Computed values

We ran PBEsol on r²SCAN geometries on Al1 Ir1 (space group Pm-3m) and found that its enthalpy of formation is -0.93 eV atom⁻¹. As measured, it has a formation enthalpy of -185 kJ/mol, or -0.961 eV per atom (by direct synthesis calorimetry).
When the Mg-Ti pair (Mg(Zr)–Ti(Zr)) in monoclinic zirconia (charge -2, atom: Mg with 7 O at 2.08 to 2.53 Å, part of the defect) is calculated with r²SCAN ΔSCF (remark: such values missed their lab check, which had only other elements; the frozen core may make Mg's shifts 10 to 20% too large), the ΔE_B(Mg 2p) relative to Mg_Zr (q = -2) is 0.16 eV, the initial-state component of the Mg 2p XPS chemical shift, referenced to magnesium substituting for zirconium in the -2 charge state is 0.16 eV and the final-state component of the Mg 2p CLS (vs. Mg_Zr with q = -2) is 0.00 eV.
We ran r²SCAN+rVV10//rev-vdW-DF2 on the reaction Al(Me-amd)(CH3)2* → Al(Me-amd)(CH3)* + CH3* on Al/Cu-terminated θ-CuAl2(101) (Me-amd: N,N'-dimethylacetamidinate) (remark: this method puts whole depositions too far uphill) and found that its energy of reaction with all species adsorbed separately is -0.36 eV.
When the Hf-vacancy pair (Hf(La)–V(O)) in A-lanthanum oxide (charge -3, spin 1, on the O site with 4 La at a mean 2.39 Å, about Cs symmetry, nucleus: O with 1 Hf at 2.04 Å and 4 La at 2.36 to 3.16 Å, 4.58 Å from the atom with the most spin, mean of 2 alike) is calculated with DD-PBE0 on HSE06 geometries (remark: the ground state is unsure), the ¹⁷O A_iso is -0.71 MHz, the A_dip(¹⁷O) (A∥ = A_iso + 2A_dip) is -1.26 MHz, the quadrupolar coupling constant χ of oxygen-17 is -2.08 MHz and the atomic spin population (Voronoi partitioning) is 0.039 electrons.
When a C atom (in C7H12NOZr; bonded to 3 H and N; one of 2 alike) of the adsorbed product of the step O-Zr(C5H5)(NMe2)2* + H2O → O-Zr(C5H5)(NMe2)(OH)* + HNMe2 (earlier: ZrCp(NMe2)3 binds at O-H and loses NMe2 as HNMe2) on (101) surface of α-cristobalite SiO2 with a single-silanol density of 4.9 nm⁻² (coverage = 0.61/nm2) is calculated with PBEsol ΔSCF on r²SCAN+rVV10 geometries (remark: not checked against measurements; the product may have lower forms), the C 1s core-level shift (CLS) referenced to C with 3 H and one N as bonded neighbors in an isolated ZrCp(NMe2)3 molecule is 0.24 eV.
When gaseous GeF(OH)3 (name: fluorotrihydroxygermane) is calculated with binary-encounter-Bethe (BEB) theory on G0W0 levels//ωB97X-D3(BJ) (remark: not checked against measurements), the incident electron energy at maximum ionization cross section is 96 eV.
We ran r²SCAN+rVV10 on Ca and Sn co-doped wurtzite AlN (4.17% and 4.17% of cation sites, respectively) (0 GPa, one Al44Ca2Sn2N48 quasirandom supercell, spatially uniform +P to −P switching through P6_3/mmc) and found that its anion switching displacement relative to the cations (mean) is 1.183 angstrom and its average dynamical charge per anion along the switching path is -2.98 e.
When a top Y atom (originally bonded to 5 O) carrying 2 OCH3 (the surface has 2 H on its O atoms) on bare bixbyite Y2O3(111) (1.94 nm² cell) is calculated with r²SCAN+rVV10, the net Bader charge on the Y atom is 2.17 e, the Q_Bader(ligands, total) is -1.62 e, the outward shift of the Y atom is -0.05 angstrom, the shortest Y–surface bond length is 2.12 angstrom and the residual coordination number of the Y atom to the surface is 3.
When a shorted capacitor of wurtzite Al0.67Sc0.33N (0001) on Ti-ended TiN(111) and under W(110) (8 cation planes thick, ordered alloy with zigzag chains of the rarer cation, rock-salt TiN and bcc W strained to fit the film, abrupt single-domain model, polarized away from the top interface, planes counted from the interface that the polarization points away from) is calculated with r²SCAN+rVV10 (remark: not checked against measurements; the bottom electrode is strained by up to 5.6%), the average atoms-in-molecules (AIM) charge per cation in cation layer 7 is 2.22 e and the average atoms-in-molecules (AIM) charge per cation in cation layer 8 is 1.74 e.
We ran r²SCAN+rVV10 on titanium-doped HfO2 in the polar Pca2_1 phase, Ti on 12.5% of cation sites (coherent with the (111) plane of the polar phase at +2% biaxial strain, in its own most stable orientation, one SQS supercell (Hf28Ti4O64)) (remark: not checked against measurements) and found that its energy relative to the polar orthorhombic Pca2_1 film is 0.0 meV per formula unit.
When Cl-doped γ-InSe (space group R3m), 2% Cl on the Se sublattice, 3.4×10²⁰ cm⁻³ (bulk layered crystal, charge-neutral dopants in a periodic supercell, site adjacent to 3 In (upper half of its layer in z), lattice of the undoped host from r2SCAN+rVV10, spin-orbit omitted) is calculated with r²SCAN on r²SCAN+rVV10 geometries (remark: not checked against measurements), the theoretical host bandgap before doping is 0.812 eV.
We ran PBE0-D3(BJ)/SMD//B3LYP-D4 on the oxidation by aqueous H2O2 of the Si–Si bond in silicon modeled as a Si(SiH3)(OH)2–SiH3 cluster (stepwise oxidation mechanism, 6 additional explicit waters, etchant concentration 1 mol/L) (remark: this method missed its lab check) and found that its largest free energy barrier at 25 °C measured from the reactants or any preceding minimum is 74.3 kJ/mol and its log10 of the per-bond transition state theory rate in s⁻¹ at 25 °C in 1 M etchant is -0.2.
We ran HSE06 on r²SCAN geometries on a Ga atom (bonded to 5 O; 3.73 Å from the defect) at interstitial H (charge +1; as a hydroxyl; nearest metals Zn at 2.4 Å, In at 2.5 Å, Zn at 2.7 Å, In at 2.8 Å and Ga at 2.8 Å) in amorphous multicomponent oxide with In, Ga and Zn cations in a mole ratio of 3:1:2 (remark: such values missed their lab check; a learned potential made the glass) and found that its ⁷¹Ga NMR quadrupolar coupling parameter C_Q is -5.9 MHz.
We ran PBEsol on r²SCAN+rVV10 geometries on perovskite KNbO3 ((111) film at -2% biaxial strain, space group R3m, pseudocubic axes a ≤ b ≤ c) (remark: not checked against measurements) and found that its avg. K Born effective charge (BEC, aa component) is 1.16 e, its mean Born charge of potassium in the b direction is 1.16 e, its mean potassium Born dynamical charge along c is 1.16 e, its avg. Nb Born effective charge (BEC, aa component) is 8.28 e, its mean Born charge of niobium in the b direction is 8.28 e and its mean niobium Born dynamical charge along c is 8.28 e.
We ran rev-vdW-DF2 on RhCl(CO)2 adsorbed on a MnP-type RhSi(011) slab (axes b < a < c), Si-terminated and precovered with 12.6 Si per nm² (lateral cell area: 1.58 nm²) (remark: this method missed its lab check on clean surfaces; the surface itself rearranges; an adsorbed state may be short-lived; it may split as it lands; the search may have missed a lower arrangement of the layer) and found that its surface binding energy of the adsorbate, E_b (negative if bound) is -3.08 eV and its ΔE_ads relative to the clean surface (positive = weaker adsorption) is 0.44 eV.
When one HF molecule on free-standing monolayer h-BN with a triangular 16-atom hole (ten B and six N) whose 12 rim atoms are replaced by O (physisorbed configuration on the upper face of the relaxed defect, whose top and bottom faces differ) is calculated with r²SCAN+rVV10, the largest sheet-atom displacement is 0.05 angstrom and the total spin magnetic moment is 0.00 Bohr magnetons.